Calculated properties

When GeSi2 (space group P6222) is calculated with r²SCAN+SOC, the volume is 16.2 A^3/atom.
When MnPd6Au2 (space group C2/m) is calculated with DFT-PBEsol, the theoretical E_gap is 0.00 eV.
When CaVI4 (space group P2/m) is calculated with rev-vdW-DF2, the ΔE_f is -1.33 eV atom⁻¹.
When LaLuAl2O6 (space group P4/mmm) (under an applied pressure of 12 GPa) is calculated with TPSS, the electron effective mass is 0.45 m0.
We ran PET-OMat-S (machine-learned potential) on Hf2Co6B (space group Fm-3m) and found that its volume is 11.8 A^3/atom.
We ran MACE-MPA-0 (machine-learned potential) on CsInAs (space group C2/m) and found that its ΔE_f is -0.42 eV atom⁻¹.
We ran DFT-r2SCAN on SnSe (space group I4/m) (under biaxial strain of +0.8% in the (001) plane) and found that its volume is 34.6 A^3/atom. Experiment gives unstrained SnSe (Fm-3m) a volume of 27.27 Å³/atom (diffraction).
We ran r²SCAN+D3(BJ) on C20H18 (space group C2) (under an applied pressure of 3 GPa) and found that its d_max from C to its first coordination shell is 1.499 Å and its change in cell volume is -14.64 %.